First-principles data

- MoN2Ti (P-3m1, no. 164): MACE-MPA-0 (machine-learned potential) single-crystal elastic constant C44 136.7 GPa, Hill-averaged Poisson ratio 0.302, polycrystalline longitudinal sound velocity 8.977 km/s, polycrystalline transverse sound velocity 4.784 km/s, Debye temperature Θ_D from the average sound velocity 740.8 K
- Cu2AlGaO4 (P-3m1), -2% biaxial strain in the (0001) plane: GGA-PBE E(ε) − E(0) 9.539 meV/atom
- Co3Fe5Mn2 (P4/mmm, no. 123): GGA-PBEsol cell volume per atom 10.8 Å3/atom
- Br2HKMg (Pmmm, no. 47): DFT-LDA directionally averaged hole effective mass (harmonic mean) 1.367 m0, Hill shear modulus 19.70 GPa, VRH-averaged elastic modulus E 49.60 GPa, Hill-averaged Poisson ratio 0.259, polycrystalline longitudinal sound velocity 4.220 km/s
- AlAs3Ga2 (P3m1, no. 156), (0001) plane strained biaxially by +1.5%: GW (G0W0@PBE) calculated direct band gap 1.096 eV
- WFe (Cmmm), -1.2% biaxial strain in the (001) plane: WC magnetization M 0.00 μB per atom
- cubic BaO3Ti: HSE03 calculated direct band gap 3.032 eV; vs lab value: band gap 3.41 eV (thermal gap from high-temperature equilibrium conductivity (above 600 C), conductivity minimum vs PO2)
- AgAlLi2 (Fm-3m, no. 225): GGA-PBEsol average DOS within approximately ±0.2 eV of the Fermi level 0.299 states/eV per atom, avg. Fermi velocity v_F 10.51 10⁵ m/s
- PtNi3GeSi3 (Pm), at 8 GPa: GGA-PBEsol maximum first-shell Ni–neighbour separation r_max 2.774 angstrom, relative volume variation -4.013 %
- Nb2O9PtV2 (Cmc2_1, no. 36): PBE+U length of lattice vector a 23.75 angstrom, cell length b 5.049 angstrom, unit-cell edge length c 5.426 angstrom
- MoReS3Se (P3m1, no. 156): DFT-LDA average DOS within approximately ±0.2 eV of the Fermi level 0.605 states/eV per atom, largest single-site spin moment (m_max) 0.001 Bohr magnetons
- cubic perovskite CsHgF3 (Pm-3m), +2% biaxial strain in the (001) plane: HSE06+D3(BJ) calculated direct band gap 4.295 eV
- Hf2KO6Sc (Amm2, no. 38): r²SCAN cell volume per atom 13.8 Å3/atom
- α-AlLiO2 (R-3m, no. 166), +1% [0001] uniaxial strain, lateral dimensions fixed: GGA-PBEsol (remark: without LO-TO splitting) highest phonon wavenumber at q = 0 (without LO–TO splitting) 712 cm⁻¹
- hcp Tc, at 20 GPa: GGA-PBE cell volume per atom 13.6 Å3/atom; vs lab value: Tc (P63/mmc) at ambient pressure: volume 14.30 Å³/atom (diffraction)
- gamma-GaSe (R3m), +1.6% biaxial strain in the (0001) plane: vdW-DF cell volume per atom 28.9 Å3/atom; vs lab value: unstrained GaSe (P63/mmc): volume 24.24 Å³/atom (diffraction)
- TiCrP (P-62m), at 20 GPa: DFT-LDA cell volume per atom 11.2 Å3/atom; vs lab value: TiCrP (P-62m) at ambient pressure: volume 12.96 Å³/atom (diffraction)
- Ge2Ni3Pt3Si (Pm, no. 6), (001) biaxial strain, ε_∥ = -4.5%, ε_⊥ = 0: r²SCAN average DOS within approximately ±0.2 eV of the Fermi level 0.215 states/eV per atom
- Ag2Cu7Sn2Sb (P3m1): WC cell volume per atom 15.2 Å3/atom
- B2NAs (P-6m2): rev-vdW-DF2 cell volume per atom 13.4 Å3/atom
- BiO6Pb2Ta (Amm2, no. 38), (001) plane strained biaxially by +0.5%: GGA-PBEsol average electron effective mass 0.52 m0
- Pd2TiZn (P4/mmm, no. 123), (001) plane strained biaxially by +2%: RPBE average DOS within approximately ±0.2 eV of the Fermi level 0.929 states/eV per atom, avg. Fermi velocity v_F 2.806 10⁵ m/s, E(ε) − E(0) 7.854 meV/atom, mean biaxial stress (tension positive) 4.015 GPa
- HfN2Ti2Zr (P2_1, no. 4): GGA-PBE length of lattice vector a 5.215 angstrom, cell length b 5.146 angstrom, unit-cell edge length c 6.327 angstrom, calculated density 7.695 g/cc, ⟨d_NN⟩ 2.147 angstrom, conventional unit-cell parameter β 90.01 degrees
- KFe2Hg9 (P6/mmm): GGA-PBE calculated electronic band gap 0.00 eV
- AgNO2 (Imm2, no. 44), +2.4% [100] uniaxial strain, lateral dimensions fixed: r²SCAN+D3(BJ) (remark: without LO-TO splitting) highest phonon wavenumber at q = 0 (without LO–TO splitting) 1320 cm⁻¹
- GeSn (Pmma, no. 51), +0.8% uniaxial strain parallel to [100]: PET-OMAD-S (machine-learned potential) E(ε) − E(0) 0.354 meV/atom, σ (uniaxial, tension positive) 0.503 GPa
- CrN (I4/mmm), +2.4% biaxial strain in the (001) plane: PW91 magnetization M 0.00 μB per atom
- Ga3P2Sb (I-4m2, no. 119), (110) plane strained biaxially by -3%: GGA-PBEsol E(ε) − E(0) 16.17 meV/atom, mean biaxial stress (tension positive) -3.888 GPa
- FeOCl-type BrNTi, (001) plane strained biaxially by -0.75%: PET-OMAD-S+D3(BJ) (machine-learned potential) cell volume per atom 16.9 Å3/atom; vs lab value: unstrained BrNTi (Pmmn): volume 18.26 Å³/atom (diffraction)
- S2Se3TeZn6 (P3m1, no. 156), shear strain of +3% between the [0001] and [1-100] directions: PBE+D3(BJ)+U calculated electronic band gap 0.54 eV
- α-cristobalite SiO2 (P41212): DFT-LDA Hill shear modulus 38.12 GPa, VRH-averaged elastic modulus E 53.93 GPa, single-crystal elastic constant C11 47.40 GPa, single-crystal elastic constant C12 4.71 GPa, single-crystal elastic constant C13 -10.36 GPa, single-crystal elastic constant C33 41.71 GPa; vs lab value: shear modulus 39.1 GPa (α-cristobalite, 298 K, Voigt-Reuss-Hill average), Young's modulus 65.2 GPa (single crystal, Brillouin scattering), C11 59.4 GPa (Brillouin scattering), C12 3.8 GPa (single crystal, Brillouin scattering), C13 -4.4 GPa (single crystal, Brillouin scattering), C33 42.4 GPa (Brillouin scattering)
- O2Ti (P3_121, no. 152): DFT-LDA E_f -3.23 eV/atom; vs lab value: O2Ti (tetragonal (γ)): formation enthalpy -944 kJ/mol (298 K)